DFT results

Task: estimate the HSE06 result for Ag2CdGeTe4 in I-4.
Answer: calculated band gap 0.79 eV

Experiment gives GeTe (Fm-3m) a volume of 26.81 Å³/atom (diffraction).
Q: What does r2SCAN+D4 give for GeTe in Pnma?
A: The volume is 28.7 Å³/atom.

Q: What does optB86b-vdW give for In3Se4 in R-3m?
A: The energy of formation is -0.51 eV/atom.

Q: What does r2SCAN+U give for Cu3Mo2O8(OH)2 in P-1 (remark: the magnetic order is undecided)?
A: The largest atomic moment is 0.69 μB, the magnetisation is 0.00 T and the lead of parallel spins over the best other order is -2 meV per magnetic atom.

Q: What does r2SCAN give for Y6IrO12 in R-3?
A: The energy of formation is -3.26 eV/atom.

Q: What does Ziman's formula (on r2SCAN's electron-phonon coupling, with PBEsol's spin-orbit correction) give for Ta2Mo2C3 in C2/m?
A: The rise of the phonon-limited resistivity with temperature at 300 K in r2SCAN, with any correction for spin-orbit coupling is 0.398 % per K.

Q: What does Boltzmann equation in PET-MAD, on a structure that the potential relaxed and DFT didn't give for InAlSb2 in P-4m2 (temperature: 300, grain: 20)?
A: The mean lattice thermal conductivity at 300 K by the Boltzmann equation in a learned potential is 13.81 W/(m K), the lattice thermal conductivity in its best direction at 300 K by the Boltzmann equation in a learned potential is 14.40 W/(m K), the lattice thermal conductivity in its worst direction at 300 K by the Boltzmann equation in a learned potential is 12.62 W/(m K), the ratio of the best direction's lattice thermal conductivity to the worst's at 300 K by the Boltzmann equation in a learned potential is 1.14, the mean lattice thermal conductivity with one isotope of each element at 300 K by the Boltzmann equation in a learned potential is 13.88 W/(m K) and the mean width of the phonons, as a share of their frequency, at 300 K by the Boltzmann equation in a learned potential is 0.71 %.

Task: estimate the HSE06, without spin-orbit coupling result for Na6ZnO4 in P6_3mc.
Answer: calculated band gap in the photodiode 3.15 eV

Q: What does r2SCAN give for Cu2SnTeSe2 in Imm2?
A: The volume is 25.0 Å³/atom.

Task: estimate the r2SCAN+U result for Na3NiO3 in P-1 (remark: without scattering by spins).
Answer: lattice thermal conductivity along a at 300 K by the Boltzmann equation in r2SCAN+U 2.45 W/(m K), lattice thermal conductivity along b at 300 K by the Boltzmann equation in r2SCAN+U 2.95 W/(m K), lattice thermal conductivity along c at 300 K by the Boltzmann equation in r2SCAN+U 2.73 W/(m K), lattice thermal conductivity in its best direction at 300 K by the Boltzmann equation in r2SCAN+U 3.01 W/(m K) and mean lattice thermal conductivity with one isotope of each element at 300 K by the Boltzmann equation in r2SCAN+U 2.73 W/(m K)

Task: estimate the r2SCAN result for a SrZrN2(10-14) slab in R-3m.
Answer: ionization energy 2.98 eV

Task: estimate the HSE06 result for hexagonal Na3P in P63/mmc.
Answer: calculated least direct gap 1.10 eV